Computed values

Formula; Space group; measured; Functional; Result
Cs2ZnGe3Te8; P212121; a = 8.134, b = 13.114, c = 18.826 Å (293 K, diffraction, on the paper's own axes); MS2; "unit cell dimension a 8.199 Å; unit-cell edge length b 13.469 Å; lattice parameter c 18.837 Å"
O'3-NaNiO2; -; a = 5.319, b = 2.845, c = 5.583 Å (Rietveld refinement of powder X-ray and neutron diffraction, on the paper's own axes); AM05; "unit cell dimension a 5.424 Å; unit-cell edge length b 2.820 Å; lattice parameter c 5.558 Å; β 111.26 °"
SbTeI; C2/m; a = 13.698, b = 4.229, c = 9.191 Å (monoclinic, single crystal, single-crystal XRD, on the paper's own axes); vdW-DF-cx; "unit cell dimension a 13.669 Å; unit-cell edge length b 4.211 Å; lattice parameter c 9.143 Å; β 128.49 °"
Cs2Hg3I8; Cm, No. 8; -; r2SCAN0; "unit cell dimension a 7.494 Å; unit-cell edge length b 22.278 Å; lattice parameter c 7.925 Å; β 109.38 °"
θ-Fe4Al13; -; a = 15.495, b = 8.084, c = 12.491 Å (monoclinic, powder XRD, on the paper's own axes); vdW-DF-cx; "unit cell dimension a 15.354 Å; unit-cell edge length b 7.986 Å; lattice parameter c 12.369 Å; β 107.68 °"
Na2Ga2GeS6; Fdd2, No. 43; a = 12.405, b = 22.73, c = 7.274 Å (293 K, diffraction, on the paper's own axes); DFT-PBEsol; "unit cell dimension a 12.542 Å; unit-cell edge length b 22.451 Å; lattice parameter c 7.303 Å"
hübnerite (MnWO4); -; a = 4.823, b = 5.753, c = 4.992 Å (monoclinic wolframite, 1.5 K, diffraction, on the paper's own axes); rVV10; "unit cell dimension a 4.771 Å; unit-cell edge length b 5.792 Å; lattice parameter c 5.044 Å; β 90.97 °"
Zr5Sn3; P6_3/mcm, No. 193; a = 8.46, c = 5.78 Å (D8_8 type, single crystal, X-ray diffraction); DFT-HSE06; "unit cell dimension a 8.490 Å; lattice parameter c 5.772 Å"
cubic BaSnO3; -; a = 4.117 Å (cubic); MS2; unit cell dimension a 4.146 Å
GdPd; Cmcm, No. 63; a = 3.736, b = 10.55, c = 4.548 Å (diffraction, on the paper's own axes); revPBE; "unit cell dimension a 3.835 Å; unit-cell edge length b 10.818 Å; lattice parameter c 4.596 Å"
LaIr3; R-3m, No. 166; a = 5.32, c = 26.34 Å (rhombohedral PuNi3 type, hexagonal setting, diffraction); r2SCAN+D4; "unit cell dimension a 5.370 Å; lattice parameter c 26.488 Å"
Na2In2GeS6; Cc, No. 9; a = 12.165, b = 7.821, c = 12.236 Å (single crystal, 293 K, single-crystal X-ray diffraction, on the paper's own axes); r2SCAN+D4; "unit cell dimension a 12.185 Å; unit-cell edge length b 7.801 Å; lattice parameter c 12.324 Å; β 109.02 °"
Sr2SnSe5; P2_12_12, No. 18; a = 12.028, b = 16.541, c = 8.611 Å (293 K, diffraction, on the paper's own axes); DFT-r2SCAN; "unit cell dimension a 12.169 Å; unit-cell edge length b 16.726 Å; lattice parameter c 8.695 Å"
rock-salt TiN; Fm-3m; a = 4.238 Å (rocksalt); DFT-HSE06; unit cell dimension a 4.204 Å
HoPt3; Pm-3m; a = 4.058 Å (ordered Cu3Au type); DFT-HSE06; unit cell dimension a 4.069 Å
β-KBiSe2; -; a = 4.264, c = 23.029 Å (298 K, synchrotron powder diffraction); revPBE; "unit cell dimension a 4.364 Å; lattice parameter c 23.659 Å"